GGA-PBE gives magnesium aluminum lead oxide (MgAl2PbO6) (P4/mmm) a formation energy of -1.95 eV/atom.
r²SCAN predicts that Cd2SeTe (R3m) (+3% biaxial strain in the (0001) plane) has a computed minimum vertical band gap of 0.631 eV.
PET-OMat-S (machine-learned potential) gives FeCo2CSn (P4/mmm) (-0.75% biaxial strain in the (001) plane) a mean atomic volume of 11.2 Å³/atom.
SevenNet-l3i5 (machine-learned potential) gives YMn2O4 (R-3m) a mean atomic volume of 13.2 Å³/atom.
GLLB-SC gives Ga2PAs (Cm) (+1.6% uniaxial strain along [001], other dimensions held) an electron effective mass of 0.17 m_0.
PET-OMat-S (machine-learned potential) gives magnesium germanium nitride (MgGeN2) (P-6m2) a lowest optical phonon frequency at Γ (imaginary shown as negative) of -82.90 1/cm.
GGA-PBE predicts that NiMnPtPdCo2Fe2 (R3m) (at 6 GPa) has a relative change in volume ΔV/V_0 of -3.196 %.
PET-MAD-S 1.6 (machine-learned potential) predicts that WTa2CN2 (Pm) (+2.4% biaxial strain in the (010) plane, other dimensions held) has an E_strain of 27.27 meV per atom and an avg. in-plane stress (+ = tension) of 15.63 GPa.
r2SCAN+rVV10 gives W2SeTe3 (P3m1) (remark: doubtful: it includes the strain energy of another functional's geometry) a ΔE relative to the Imm2 ordered structure (36% unlike pairs) of 5.246 meV per atom.
optB88-vdW predicts that strontium zinc nitride (SrZn2N2) (P2/m) (+1.6% uniaxial strain along [100], other dimensions held) has a computed energy gap of 0.00 eV. In the lab, unstrained SrZn2N2 (P-3m1) shows a band gap of 1.6 eV (powder).
MACE-MPA-0 (machine-learned potential) gives intermetallic TiVNbCo9 (P4mm) a bulk elastic modulus of 209 GPa.
GGA-PBEsol predicts that scandium indium oxide (ScIn3O6) (R3) (-2% uniaxial strain along [0001]) has an average lateral strain of 0.533 %.
LDA gives intermetallic CdCePd (P-62m) a density of states within about 0.2 eV of the Fermi energy of 2.620 states/eV per atom, a spin polarisation in the vicinity of the Fermi level of 57.36 % and a largest atomic spin magnetic moment of 0.516 μB.
rev-vdW-DF2 predicts that Si3C2 (R3m) (-4.5% biaxial strain in the (0001) plane) has a mean atomic volume of 11.1 Å³/atom.
LDA predicts that potassium lithium bismuth chloride (K2LiBiCl6) (P4/mmm) has a hole effective mass (harmonic mean over directions) of 0.183 m_0.
PBE+U predicts that PZT 50/50 (Pb2ZrTiO6) (P4mm) has an electron effective mass of 0.32 m_0.
GGA-PBEsol gives TaNbO5 (Pm) (+1% uniaxial strain along [100]) (remark: doubtful) a hole effective mass (harmonic mean over directions) of 2.076 m_0.
MACE-MPA-0 (machine-learned potential) gives ThAl2C (R-3m) a lowest optical phonon frequency at Γ (imaginary shown as negative) of -214.3 1/cm.
GGA-PBE gives yttrium scandium nitride (Y3Sc4N7) (C2/m) (-1.2% biaxial strain in the (001) plane) a maximum distance from Y to its first-shell neighbors of 2.432 Å and a strain along the (001) plane normal of 0.649 %.
rev-vdW-DF2 gives SrZrPd4Al4 (P4mm) (on the lattice of SrZrPd4Ga4) a density of states within about 0.2 eV of the Fermi energy of 0.649 states/eV per atom.
BLYP gives intermetallic Nb2Ta3Ru3 (R-3m) a computed energy gap of 0.00 eV.
GGA-PBEsol gives intermetallic HgIn (R-3m) (-2.25% biaxial strain in the (0001) plane) a density of states within about 0.2 eV of the Fermi energy of 0.447 states/eV per atom and an avg. Fermi velocity v_F of 12.14 10⁵ m/s.
GGA-PBEsol predicts that ferroelectric LN (+2.4% biaxial strain in the (10-10) plane) (remark: doubtful) has an electron effective mass of 1.05 m_0.
GGA-PBEsol gives palladium monosilicide (PdSi) (Pm-3m) a density of states within about 0.2 eV of the Fermi energy of 0.338 states/eV per atom, an avg. Fermi velocity v_F of 9.327 10⁵ m/s, a G_H of 30.58 GPa, a Hill-averaged Young's modulus of 86.76 GPa, an elastic tensor component C11 of 199.6 GPa and an elastic tensor component C12 of 166.8 GPa.
GGA-PBE gives lithium hexafluoromanganate(IV) (Li2MnF6) (P-31c) (spins alternating (0001) planes) a magnetic moment per atom of 0.00 μB/atom.
HSE06@PBE gives Be3Cd3SSe5 (P3m1) (-3% biaxial strain in the (0001) plane) a computed minimum vertical band gap of 1.401 eV.
SCAN gives Li6SbBi (R-3m) (+1% biaxial strain in the (0001) plane) an electron effective mass of 0.33 m_0.
GGA-PBEsol gives Pd4GeSi (Pmc21) a ρ of 10.10 g/cm3, an average distance from each atom to its closest neighbor of 2.415 Å, an a-axis lattice constant of 3.699 Å, a cell parameter along the b axis of 7.396 Å, a cell length c of 6.324 Å and a mean distance between the palladium site and the 13 closest atoms of 2.835 Å.
HSE06@PBE predicts that Ag2CO3 (C2/m) (at 7.5 GPa) has a computed minimum vertical band gap of 1.933 eV.
GGA-PBE predicts that tin hafnium oxide (SnHfO4) (I41/a) has an electron effective mass of 0.39 m_0.
LDA gives intermetallic InGaBi2 (R3m) (+1.6% biaxial strain in the (0001) plane) an a-axis lattice constant of 4.637 Å, a cell length c of 22.20 Å, a ρ of 7.261 g/cm3, an average distance from each atom to its closest neighbor of 2.771 Å, a smallest first-neighbour distance of indium of 2.863 Å and a maximum distance from In to its first-shell neighbors of 2.882 Å.
GGA-PBEsol predicts that manganese(II) telluride (MnTe) (P63/mmc) (+1.2% biaxial strain in the (0001) plane) (remark: doubtful) has a density of states within about 0.2 eV of the Fermi energy of 0.401 states/eV per atom.